Calculations on Ga2AsP [P-4m2, #115] (2/2 SL) with r²SCAN yield a calculated bandgap energy of 1.59 eV. Experimentally, Ga2AsP (alloy, F-43m) has a band gap of 2.0 eV (300 K). With revTPSS, we obtain for TaVC2 [Imm2, #44] a calculated bandgap energy of 0.00 eV. Calculations on an isolated sheet of NiBr2 (bilayer, one layer rotated by 180°, Br over deeper-lying Br) with LDA yield a calculated bandgap energy of 0.28 eV. With PBE+D3(BJ), we obtain for a sheet of GeScSbSe4 (remark: doubtful: the gap is so narrow that the bands may be crossed or inverted) a calculated bandgap energy of 0.10 eV. Calculations on AlGaPAs [R3m, #160] with GW (G0W0@PBEsol) yield a calculated bandgap energy of 1.88 eV. With HSE06@PBE, we obtain for Ca2TeSe [P4/nmm] (2 + 2 superlattice) a calculated bandgap energy of 2.47 eV. Calculations on HfTiN2 [P-6m2, #187] with GGA-PBE yield a calculated bandgap energy of 0.00 eV. Calculations on WMoSeSTe2 [P3m1] (1 + 1 superlattice) with vdW-DF2 yield a calculated bandgap energy of 0.49 eV. Calculations on C15 MgZn2 with GGA-PBEsol yield a calculated bandgap energy of 0.00 eV. When MgZn2 (phase not stated) is measured, the band gap is 0 eV (metallic, no gap). Calculations on MoTeSe [R3m, #160] with GW (G0W0@PBE) yield a calculated bandgap energy of 0.81 eV. Calculations on an isolated sheet of GeSc2Se2Te2 (bilayer, 0° twist, Se atop Te) with HSE06 (remark: doubtful: the step to a band edge, which was taken from another method's bands, may not hold here) yield a calculated bandgap energy of 0.00 eV. With AM05, we obtain for CdNiS2 [P3m1, #156] a calculated bandgap energy of 0.00 eV. With r2SCAN+SOC, we obtain for TiTaMo2 [C2/m, #12] a calculated bandgap energy of 0.00 eV. With LDA, we obtain for an isolated sheet of ScSbSeTe2 a calculated bandgap energy of 0.95 eV. With LDA, we obtain for HfScV2Al4Sb4 [C222] (2 + 2 superlattice) a calculated bandgap energy of 0.00 eV. With PBEsol+SOC, we obtain for Ba2ZrTiO6 [P4/mmm, #123] (1/1 SL) a calculated bandgap energy of 1.77 eV. When Ba2ZrTiO6 (alloy, Pm-3m) is measured, the band gap is 3.3 eV (diffuse reflectance). With HSE06@PBE, we obtain for HfCl4 [P2/c] a calculated bandgap energy of 5.45 eV. With GGA-PBE, we obtain for L10 NiPd (1/1 SL) a calculated bandgap energy of 0.00 eV. Calculations on Mo2SSeTe2 [P3m1, #156] with r2SCAN+rVV10 yield a calculated bandgap energy of 0.58 eV. Calculations on a sheet of InSe (two layers, turned 180°, Se over a hollow) with LDA yield a calculated bandgap energy of 0.98 eV. Calculations on HfTiSi2O8 [Cmmm, #65] (1/1 SL) with HSE03 yield a calculated bandgap energy of 2.62 eV. Calculations on AuAgInSn [P2/m] (2 + 2 superlattice) with GGA-PBEsol yield a calculated bandgap energy of 0.00 eV. With HSE06@PBE, we obtain for ZrHfO4 [Cmmm, #65] a calculated bandgap energy of 5.54 eV. Calculations on WMoSe2Te2 [P3m1] with GW (G0W0@PBE) yield a calculated bandgap energy of 1.06 eV.